First-principles data

ZnAs2 [P21/c] by HSE06 → theoretical minimum direct energy gap 0.92 eV; vs measured: band gap = 1.05 eV (a direct gap, at an unstated temperature, from exciton absorption spectra)
AlZnAsSe [I212121, #24] by HSE06 → theoretical minimum direct energy gap 2.27 eV, density 4.42 g/cm³
GdNa2KBr6 [P21, #4] by HSE06 → theoretical minimum direct energy gap 5.45 eV, theoretical band-gap energy (incl. SOC) 5.14 eV
Sn4TiO10 [P-1, #2] by HSE06 → theoretical minimum direct energy gap 3.70 eV, theoretical band-gap energy (incl. SOC) 3.71 eV
V2O5 (vanadium pentoxide) [C2/m, #12] by HSE06 → theoretical minimum direct energy gap 3.31 eV; vs measured: V2O5 (Pmmn): smallest direct gap = 2.3 eV (powder, diffuse reflectance)
SrO2 (strontium peroxide) [C2/c, #15] by HSE06 → theoretical minimum direct energy gap 5.50 eV
ZnErAsO [P4/nmm, #129] by HSE06 (remark: 4f levels left out) → theoretical minimum direct energy gap 1.76 eV, theoretical band-gap energy (incl. SOC) 1.64 eV
ZnMgO2 [P3m1, #156] by HSE06 → theoretical minimum direct energy gap 3.54 eV; vs measured: ZnMgO2 (alloy, P63mc): band gap = 4.5 eV (film)
NiLaI [P-3m1, #164] by HSE06 → theoretical minimum direct energy gap 0.42 eV, theoretical band-gap energy (incl. SOC) 0.33 eV
In2MgN2 [R-3m, #166] by HSE06 → theoretical minimum direct energy gap 1.14 eV, theoretical band-gap energy (incl. SOC) 1.08 eV, density 6.47 g/cm³, energy above the lowest-energy combination of other phases 77 meV atom⁻¹
Zn3Sr2As2O2 [I4/mmm, #139] by HSE06 → theoretical minimum direct energy gap 1.55 eV, theoretical band-gap energy (incl. SOC) 1.40 eV
Ga2Mg2SrN4 [P4/m, #83] by HSE06 → theoretical minimum direct energy gap 2.88 eV, density 4.79 g/cm³, energy above the lowest-energy combination of other phases -28 meV atom⁻¹; vs measured: Ga2Mg2SrN4 (tetragonal, I4/m): density = 4.77 g/cm³ (173 K, calculated from X-ray cell)
BaIBr (barium bromoiodide) [Pnma, #62] by HSE06 → theoretical minimum direct energy gap 4.44 eV, theoretical band-gap energy (incl. SOC) 4.15 eV; vs measured: band gap = 5.58 eV (measured exciton peak)
ZnMoO4 [P2/c] by HSE06 → theoretical minimum direct energy gap 3.78 eV, density 5.67 g/cm³, energy above the lowest-energy combination of other phases 45 meV atom⁻¹; vs measured: band gap = 3.17 eV (powder, diffuse reflectance); ZnMoO4 (P-1): density = 4.34 g/cm³
Ge2As2Se5 [P-3m1, #164] by HSE06 → theoretical minimum direct energy gap 0.60 eV, theoretical band-gap energy (incl. SOC) 0.53 eV
NaCaLuF6 [Imm2] by r²SCAN → theoretical minimum direct energy gap 7.29 eV
HgAg2SiO4 [Fmm2, #42] by HSE06 → theoretical minimum direct energy gap 1.51 eV
AlGaZnS4 [I-4, #82] by HSE06 → theoretical minimum direct energy gap 4.13 eV, theoretical band-gap energy (incl. SOC) 4.11 eV
InSbSe [Pnma, #62] by HSE06 → theoretical minimum direct energy gap 1.43 eV
Al3BC [P63cm] by HSE06 → theoretical minimum direct energy gap 1.97 eV
Na2Ni(C3H2O3N3)4·6H2O [P-1] by HSE06 → theoretical minimum direct energy gap 5.36 eV
CuYOSe [P4/nmm, #129] by r²SCAN → theoretical minimum direct energy gap 1.77 eV; vs measured: optical gap = 2.58 eV (polycrystal, bulk sample)
InAsTe3 [P21/m, #11] by HSE06 → theoretical minimum direct energy gap 0.46 eV, theoretical band-gap energy (incl. SOC) 0.13 eV
LaSbO4 [P21/c] by HSE06 → theoretical minimum direct energy gap 4.12 eV